Q: What does DFT-PBEsol give for NbCu2 (Immm)?
A: The volume is 13 Å³/atom.

Task: estimate the mBEEF result for CaAuAs (P-62m, #189).
Answer: volume 21 Å³/atom

Q: What does DFT-PBEsol give for KRbSrCd2S4 (Cm, #8)?
A: The volume is 27 Å³/atom.

Task: estimate the DFT (r2SCAN) result for Ga3AlPAs3 (P3m1, #156) (+2% equibiaxial strain in (0001)).
Answer: volume 23 Å³/atom

Q: What does r²SCAN+rVV10+SOC give for GaB4As2P2Sb (P1, #1)?
A: The volume is 15 Å³/atom.

Q: What does B3PW91 give for CsSbO2 (C2/c, #15)?
A: The volume is 25 Å³/atom.

Q: What does DFT (r2SCAN) give for CuAuIn2Te4 (I-4)?
A: The volume is 32 Å³/atom.

Task: estimate the DFT (r2SCAN) result for Ti2NbGe6 (C222).
Answer: volume 16 Å³/atom

Q: What does DFT (LDA) give for Cd2ZnSeTe2 (I-4m2, #119)?
A: The volume is 29 Å³/atom.

Task: estimate the PET-OMat-S+D3(BJ) (machine-learned potential) result for half-Heusler lithium zinc nitride (-0.5% [111] uniaxial strain).
Answer: volume 9 Å³/atom
In experiments on unstrained LiZnN (F-43m), the volume is 9.67 Å³/atom (diffraction).

Task: estimate the DFT-PBEsol result for Rb3K3Te2SSe3 (R3, #146).
Answer: volume 37 Å³/atom

Task: estimate the DFT-PBEsol result for Mg2AgInSe4 (I-42m, #121) (+0.75% equibiaxial strain in (100)).
Answer: volume 27 Å³/atom

Task: estimate the DFT-PBEsol result for Ca2Cu2AsSb (P-6m2, #187) (+1.2% equibiaxial strain in (10-10)).
Answer: volume 21 Å³/atom

Q: What does DFT (LDA) give for Ga2Al2BP5 (R3m)?
A: The volume is 18 Å³/atom.

Q: What does DFT-PBEsol give for Sr2ScNbO6 (Fm-3m, #225)?
A: The volume is 13 Å³/atom.

Task: estimate the SCAN result for NbRu2 (Fd-3m, #227).
Answer: volume 15 Å³/atom